Simulation summary

MS2 gives TiCoCuZn [F$\bar{4}$3m] an electronic DOS in a window of about ±0.2 eV centered on the Fermi energy of 0.499 states/eV per atom, an average band velocity magnitude at E$_{F}$ of 3.501 10⁵ m/s, a spin polarization near the Fermi level of 18.07 % and a maximum spin magnetic moment on a single atom of 1.358 Bohr magnetons. PET-OMat-S (machine-learned potential) predicts that TiNbSb [I4/mmm] has an atomic volume of 20 A^3/atom. SCAN gives ε-Bi2O3 [Pccn] (-3.6% biaxial strain in the (001) plane) a calculated lowest direct bandgap of 2.143 eV. Experimentally, unstrained Bi2O3 (β, tetragonal, P-421c) has a band gap of 2.58 eV. WC gives Fe$_{3}$Ni$_{2}$ [I4/mmm] an electronic DOS in a window of about ±0.2 eV centered on the Fermi energy of 1.128 states/eV per atom, a spin polarization near the Fermi level of -40.25 % and a maximum spin magnetic moment on a single atom of 2.614 Bohr magnetons. When Fe0.6Ni0.4 (alloy, Fm-3m) is measured, the ordered moment is 2.44 μB (polycrystal, for Fe, 298 K, disordered, neutron scattering). PET-MAD-S 1.6 (machine-learned potential) gives Ti$_{2}$S [P6$_{3}$/mmc] an atomic volume of 16 A^3/atom. Measurements on Ti2S (Pnnm) find a volume of 14.72 Å³/atom (diffraction). PBEsol+SOC predicts that VSn$_{2}$Se$_{6}$ [C2/m] (+2% [010] uniaxial strain) has an electronic DOS in a window of about ±0.2 eV centered on the Fermi energy of 0.566 states/eV per atom, a maximum spin magnetic moment on a single atom of 1.264 Bohr magnetons and a maximum magnitude of the site-projected orbital moment of 0.047 Bohr magnetons. EAM (force field) gives Ta$_{3}$Ag [Pm$\bar{3}$n] a G$_{VRH}$ of 51.94 GPa, a polycrystalline Young's modulus (Hill) of 141.6 GPa, an elastic modulus C$_{11}$ of 297.2 GPa, an elastic modulus C$_{12}$ of 110.7 GPa, an elastic modulus C$_{44}$ of 34.36 GPa and a Poisson's ratio (Voigt–Reuss–Hill average) of 0.363. GW (G0W0@r2SCAN) predicts that CdAl$_{4}$Se$_{7}$ [C2/c] has a calculated lowest direct bandgap of 2.158 eV. HSE06 predicts that Ca2MoO5 [C2] has an E$_{f}$ of -2.7 eV atom⁻¹. r²SCAN predicts that Ba$_{2}$PtNiO$_{6}$ [Fm$\bar{3}$m] has a unit-cell edge length a of 8.046 Å, a mass per unit volume of 7.961 g cm⁻³ and a mean nearest-neighbor separation of 2.158 Å. r²SCAN gives WCrO$_{6}$ [P4/nmm] (at 15 gigapascals) a change in cell volume of -13.08 %. r2SCAN-L predicts that NbAg$_{4}$ [C2/m] (remark: doubtful: it includes the strain energy of another functional's geometry) has an E$_{f}$ of 0.4 eV atom⁻¹. HSE06+D3 predicts that MgAt2 [P-3m1] has a mass per unit volume of 6.456 g cm⁻³, a mean nearest-neighbor separation of 3.014 Å, a unit-cell edge length a of 4.267 Å, a c lattice constant of 7.245 Å and an average distance from the Mg site to its 6 nearest neighbors of 3.014 Å. SevenNet-0 (machine-learned potential) predicts that IrCo2PdGa4 [C2] has a Γ-point frequency of the computational cell's topmost phonon branch of 220.4 cm^-1, a Poisson's ratio (Voigt–Reuss–Hill average) of 0.447, a polycrystalline longitudinal elastic wave velocity v$_{l}$ of 4.039 km/s, a v$_{t}$ (polycrystal) of 1.252 km/s and a Debye temperature from elastic constants of 178.4 K. mBEEF predicts that Y$_{2}$Pt$_{4}$ZnGa$_{3}$ [P$\bar{4}$m2] (-2.4% [110] uniaxial strain) has an atomic volume of 18 A^3/atom. r²SCAN predicts that Ge3Si4C3 [Cm] (+0.5% biaxial strain in the (100) plane) has a calculated band gap of 0.0 eV.